Simulation summary

Sn3S2Se4 [Cm, monoclinic], biaxially strained by +1.5% in the (001) plane by DD-r2SCANH -> calculated band gap 1.68 eV
MoPd2Au2 [P-3m1, trigonal] by PBEsol+DMFT -> maximum long-time d-shell magnetic moment in the paramagnetic phase 0.174 Bohr magnetons, maximum short-time (τ = 0) d-shell moment 1.819 Bohr magnetons, quasiparticle mass enhancement 1.113
Ni2AgZn [P4/mmm, tetragonal] by HSE03 (remark: without LO-TO splitting) -> highest phonon wavenumber at q = 0 (without LO–TO splitting) 235 cm^-1
tungsten trioxide [Pbcm, orthorhombic] by WC -> volume per atom 13.9 Å³/atom [expt.: WO3 (P21/c): volume = 13.22 Å³/atom (diffraction)]
K2AgRhH6 [P-3m1, trigonal] by DFT-r2SCAN (remark: doubtful) -> m_h* (harmonic average over directions) 1.235 m_0
Ti3Zn2Ga [P4/mmm, tetragonal] by SCAN+rVV10 -> calculated band gap 0.00 eV
ZrNiAuAl [P-3m1, trigonal] by PET-OMat-S (machine-learned potential) -> shear modulus (VRH average) 54.43 GPa, modulus of elasticity (Hill average) 144.3 GPa, c11 217.1 GPa, c12 108.3 GPa, c13 93.98 GPa, c33 212.3 GPa
Ta5Ru [Cmmm, orthorhombic], under uniaxial strain of +3% in the [100] direction by HISS -> volume per atom 17.2 Å³/atom
PdNb2Se6 [C2/m, monoclinic] by r2SCAN+rVV10 -> density of states N(E) averaged over approximately E_F ± 0.2 eV 0.154 states/eV per atom
NbTa3Ru2 [Amm2] by SevenNet-l3i5 (machine-learned potential) -> elastic Debye temperature θ_D 198.3 K
LiFeF6 [R-3, rhombohedral] by LDA+U (remark: doubtful: it relaxed to a cell whose proportions differ from the given one's by over 8%) -> wavenumber of the lowest-lying optical phonon at the Brillouin zone centre (negative if imaginary) 152.5 cm^-1
RbHgScF6 [P312] by HISS+SOC (remark: without LO-TO splitting) -> highest phonon wavenumber at q = 0 (without LO–TO splitting) 488 cm^-1